{"formula": "scheelite-type strontium molybdate", "xc": "r2SCAN meta-GGA", "remark": "without LO-TO splitting", "maximum zone-center phonon frequency (no LO-TO splitting) [cm^-1]": 902, "experiment": "highest zone-centre phonon 886 cm⁻¹ (powder, FT-Raman)"}
{"formula": "titanium aluminum carbide 312 MAX phase", "xc": "r2SCAN0", "remark": "without LO-TO splitting", "maximum zone-center phonon frequency (no LO-TO splitting) [cm^-1]": 686, "experiment": "highest zone-centre phonon 658 cm⁻¹ (Raman scattering)"}
{"formula": "potassium sulfate", "sg": "Pnma", "xc": "rev-vdW-DF2", "remark": "without LO-TO splitting", "maximum zone-center phonon frequency (no LO-TO splitting) [cm^-1]": 1116, "experiment": "highest zone-centre phonon 1146 cm⁻¹ (powder, Raman)"}
{"formula": "tetragonal spinel zinc manganite", "xc": "vdW-DF3-opt2", "remark": "without LO-TO splitting", "maximum zone-center phonon frequency (no LO-TO splitting) [cm^-1]": 649, "experiment": "highest zone-centre phonon 679 cm⁻¹ (tetragonal spinel, ceramic, 300 K, micro-Raman scattering)"}
{"formula": "T′-neodymium cuprate", "sg": "I4/mmm", "xc": "optB88-vdW", "remark": "without LO-TO splitting", "maximum zone-center phonon frequency (no LO-TO splitting) [cm^-1]": 501, "experiment": "highest zone-centre phonon 510 cm⁻¹ (single crystal, 300 K, infrared reflectance)"}
{"formula": "NaCl-type silver fluoride", "xc": "HSE06 hybrid DFT", "remark": "without LO-TO splitting", "maximum zone-center phonon frequency (no LO-TO splitting) [cm^-1]": 158, "experiment": "zone-centre TO phonon 5.1 THz, or 170 cm⁻¹ (NaCl structure)"}
{"formula": "alpha-sodium iridate", "xc": "HSE06 hybrid DFT", "remark": "without LO-TO splitting", "maximum zone-center phonon frequency (no LO-TO splitting) [cm^-1]": 591}
{"formula": "B1 barium selenide", "xc": "BLYP", "remark": "without LO-TO splitting", "maximum zone-center phonon frequency (no LO-TO splitting) [cm^-1]": 92, "experiment": "highest zone-centre phonon 100 cm⁻¹ (infrared reflection TO mode)"}
{"formula": "orthorhombic palladium diselenide", "xc": "RPBE", "remark": "it relaxed far from the starting structure; without LO-TO splitting", "maximum zone-center phonon frequency (no LO-TO splitting) [cm^-1]": 250, "experiment": "highest zone-centre phonon 271.5 cm⁻¹ (orthorhombic puckered pentagonal layered, 300 K, Raman)"}
{"formula": "wurtzite cadmium selenide", "sg": "P6_3mc", "xc": "optB86b-vdW", "remark": "without LO-TO splitting", "maximum zone-center phonon frequency (no LO-TO splitting) [cm^-1]": 181}
{"formula": "rock-salt lithium hydride", "xc": "MS2", "remark": "without LO-TO splitting", "maximum zone-center phonon frequency (no LO-TO splitting) [cm^-1]": 631, "experiment": "highest zone-centre phonon 592.4 cm⁻¹"}
{"formula": "B1 lead selenide", "xc": "PET-MAD, harmonic, on a structure that the potential relaxed and DFT didn't", "remark": "without LO-TO splitting", "maximum zone-center phonon frequency (no LO-TO splitting) [cm^-1]": 46, "experiment": "zone-centre TO phonon 44 cm⁻¹ (NaCl type, 77 K)"}
{"formula": "skutterudite cobalt triarsenide", "sg": "Im-3", "xc": "r2SCAN+D3", "remark": "without LO-TO splitting", "maximum zone-center phonon frequency (no LO-TO splitting) [cm^-1]": 329}
{"formula": "matlockite-type bismuth oxychloride", "xc": "DFT (PBE)", "remark": "without LO-TO splitting", "maximum zone-center phonon frequency (no LO-TO splitting) [cm^-1]": 474}
{"formula": "cesium hexafluorohafnate", "sg": "P-3m1", "xc": "DFT (PBEsol)", "remark": "without LO-TO splitting", "maximum zone-center phonon frequency (no LO-TO splitting) [cm^-1]": 572}
{"formula": "cesium tin(IV) iodide double perovskite", "xc": "r2SCAN+rVV10, harmonic", "remark": "without LO-TO splitting", "maximum zone-center phonon frequency (no LO-TO splitting) [cm^-1]": 162}
{"formula": "zincite (zinc oxide)", "xc": "optB86b-vdW", "remark": "without LO-TO splitting", "maximum zone-center phonon frequency (no LO-TO splitting) [cm^-1]": 525, "experiment": "highest zone-centre phonon 551.7 cm⁻¹ (single crystal, 10 K, inelastic neutron scattering)"}
{"formula": "double perovskite barium magnesium tungstate", "sg": "Fm-3m", "xc": "PET-OMat, harmonic, on a structure that the potential relaxed and DFT didn't", "remark": "without LO-TO splitting", "maximum zone-center phonon frequency (no LO-TO splitting) [cm^-1]": 779, "experiment": "highest zone-centre phonon 812 cm⁻¹ (powder, Raman)"}
{"formula": "pyrochlore lanthanum hafnate", "sg": "Fd-3m", "xc": "DFT-LDA", "remark": "without LO-TO splitting", "maximum zone-center phonon frequency (no LO-TO splitting) [cm^-1]": 764, "experiment": "highest zone-centre phonon 755 cm⁻¹ (pyrochlore, powder, highest Raman-active mode, F2g, Raman spectroscopy)"}
{"formula": "rock-salt cadmium oxide", "xc": "PBE0", "remark": "without LO-TO splitting", "maximum zone-center phonon frequency (no LO-TO splitting) [cm^-1]": 250, "experiment": "highest zone-centre phonon 262 cm⁻¹ (rocksalt, infrared measurements)"}
{"formula": "delafossite copper indium oxide", "xc": "BEEF-vdW", "remark": "without LO-TO splitting", "maximum zone-center phonon frequency (no LO-TO splitting) [cm^-1]": 615, "experiment": "highest zone-centre phonon 678 cm⁻¹ (3-layer polytype, powder, Raman)"}
{"formula": "B1 potassium fluoride", "xc": "LAK", "remark": "without LO-TO splitting", "maximum zone-center phonon frequency (no LO-TO splitting) [cm^-1]": 216, "experiment": "highest zone-centre phonon 185.8 cm⁻¹"}
{"formula": "zinc-blende GaSb", "sg": "F-43m", "xc": "RPBE", "remark": "without LO-TO splitting", "maximum zone-center phonon frequency (no LO-TO splitting) [cm^-1]": 203, "experiment": "highest zone-centre phonon 225.6 cm⁻¹ (zinc blende, Raman scattering)"}
{"formula": "PbFCl-type bismuth oxybromide", "xc": "r2SCAN+rVV10", "remark": "without LO-TO splitting", "maximum zone-center phonon frequency (no LO-TO splitting) [cm^-1]": 472}
{"formula": "B1 silver bromide", "xc": "LAK", "remark": "without LO-TO splitting", "maximum zone-center phonon frequency (no LO-TO splitting) [cm^-1]": 74, "experiment": "highest zone-centre phonon 79 cm⁻¹ (290 K, far-infrared reflection)"}
{"formula": "normal spinel magnesium aluminate", "xc": "DFT (PBEsol)", "remark": "without LO-TO splitting", "maximum zone-center phonon frequency (no LO-TO splitting) [cm^-1]": 742, "experiment": "highest zone-centre phonon 768 cm⁻¹ (cubic spinel, single crystal, confocal Raman)"}
{"formula": "wurtzite aluminum nitride", "xc": "PET-OMat, harmonic, on a structure that the potential relaxed and DFT didn't", "remark": "without LO-TO splitting", "maximum zone-center phonon frequency (no LO-TO splitting) [cm^-1]": 705, "experiment": "AlN (F-43m): highest zone-centre phonon 646 cm⁻¹ (film, infrared spectroscopic ellipsometry)"}
{"formula": "ZrSnS3", "sg": "Pnma", "xc": "DFT (PBE)", "remark": "without LO-TO splitting", "maximum zone-center phonon frequency (no LO-TO splitting) [cm^-1]": 319, "experiment": "highest zone-centre phonon 331.5 cm⁻¹ (single crystal, 5 K, Raman)"}
{"formula": "NaI", "sg": "Fm-3m", "xc": "optB88-vdW", "remark": "without LO-TO splitting", "maximum zone-center phonon frequency (no LO-TO splitting) [cm^-1]": 119, "experiment": "NaI (Fm-3m): highest zone-centre phonon 115 cm⁻¹ (film, far-infrared transmission)"}
{"formula": "layered lithium cobalt oxide", "sg": "R-3m", "xc": "r2SCANh", "remark": "without LO-TO splitting", "maximum zone-center phonon frequency (no LO-TO splitting) [cm^-1]": 627, "experiment": "highest zone-centre phonon 595 cm⁻¹ (rhombohedral layered, Raman spectroscopy)"}
{"formula": "wakefieldite (yttrium orthovanadate)", "xc": "HSE06+D3", "remark": "without LO-TO splitting", "maximum zone-center phonon frequency (no LO-TO splitting) [cm^-1]": 955, "experiment": "highest zone-centre phonon 891 cm⁻¹ (powder, FT-Raman)"}
{"formula": "scheelite-type calcium molybdate", "xc": "B3LYP", "remark": "without LO-TO splitting", "maximum zone-center phonon frequency (no LO-TO splitting) [cm^-1]": 903, "experiment": "highest zone-centre phonon 879 cm⁻¹ (spontaneous Raman)"}